First-principles data

CsSbF6 [Cmcm] / DFT-PBE / magnetic moment: 0.0 μ_B/atom
Cs2Hg2InPb [C2/m, No. 12] / DFT-r2SCAN / magnetic moment: 0.0 μ_B/atom
Co4LuMn [Cmmm, No. 65] / DFT-r2SCAN / magnetic moment: 1.6 μ_B/atom
SiTcTi [P-62m, No. 189] / DFT-r2SCAN / magnetic moment: 0.1 μ_B/atom
FeO4V [P-43m, No. 215] / r2SCAN+U / magnetic moment: 0.0 μ_B/atom
Ba4Fe2O9Zn2 [C2, No. 5] / DFT-r2SCAN / magnetic moment: 0.0 μ_B/atom
Ca2Al2O5 [Pbam] / DFT-r2SCAN / magnetic moment: 0.0 μ_B/atom
NaSbO2 [C2/c] / DFT-PBE / magnetic moment: 0.0 μ_B/atom
Ag2F8Na5 [Immm, No. 71] / DFT-r2SCAN / magnetic moment: 0.0 μ_B/atom
Cs3Co4O8 [Cm] / r2SCAN+U / magnetic moment: 0.1 μ_B/atom
N2PdSr2 [Cmc2_1, No. 36] / HSEsol / magnetic moment: 0.0 μ_B/atom
TlIO3 [R3m] / r2SCANh / magnetic moment: 0.0 μ_B/atom
double perovskite Ca2CrO6Sb / r2SCAN+U / magnetic moment: 0.3 μ_B/atom [observed: saturation moment per atom 0.236 μB (powder, 5 K, magnetometry)]
Th2ZrO6 [Immm] / DFT-r2SCAN / magnetic moment: 0.0 μ_B/atom
CuFe2Se4 [Pban] / r2SCAN+rVV10 / magnetic moment: 0.0 μ_B/atom
O4S2Zr3 [P-3m1, No. 164] / DFT-r2SCAN / magnetic moment: 0.0 μ_B/atom
AlLaSiTe [P-3m1, No. 164] / r2SCAN+rVV10 / magnetic moment: 0.0 μ_B/atom
NSiTm3 [Imma, No. 74] / DFT-r2SCAN (remark: 4f moments left out) / magnetic moment: 0.0 μ_B/atom
Co2LiY [Pmma, No. 51] / DFT-r2SCAN / magnetic moment: 0.0 μ_B/atom
Cr3O5 [C2/c, No. 15] / PBE+U / magnetic moment: 1.0 μ_B/atom
Co2Pd2W [C2/m, No. 12] / DFT-r2SCAN / magnetic moment: 0.0 μ_B/atom
CdMnO3 [Pnma, No. 62] / DFT-r2SCAN / magnetic moment: 0.0 μ_B/atom
AgF5Mn [C2/c, No. 15] / DFT-r2SCAN (remark: the magnetic order is undecided) / magnetic moment: 0.0 μ_B/atom
AuKSe2 [P4/mbm, No. 127] / HSEsol / magnetic moment: 0.0 μ_B/atom
CaF4Rb2 [I4/mmm, No. 139] / DFT-r2SCAN / magnetic moment: 0.0 μ_B/atom
Fe4P2Sc [P4_2/mnm, No. 136] / DFT-PBE / magnetic moment: 0.0 μ_B/atom
Al2O6SrTh [P4/mmm, No. 123] / DFT-r2SCAN / magnetic moment: 0.0 μ_B/atom
LiO6OsU [R3, No. 146] / DFT-r2SCAN / magnetic moment: 0.0 μ_B/atom
Au2Ga9Y3 [Immm, No. 71] / DFT-r2SCAN / magnetic moment: 0.0 μ_B/atom
Al5CrH6O12 [Cm, No. 8] / r2SCAN+U (remark: the magnetic order is undecided) / magnetic moment: 0.1 μ_B/atom
BiPb3 [P-6m2, No. 187] / DFT-r2SCAN / magnetic moment: 0.0 μ_B/atom
Cu4EuO4Sr [I-4m2, No. 119] / DFT-r2SCAN / magnetic moment: 0.7 μ_B/atom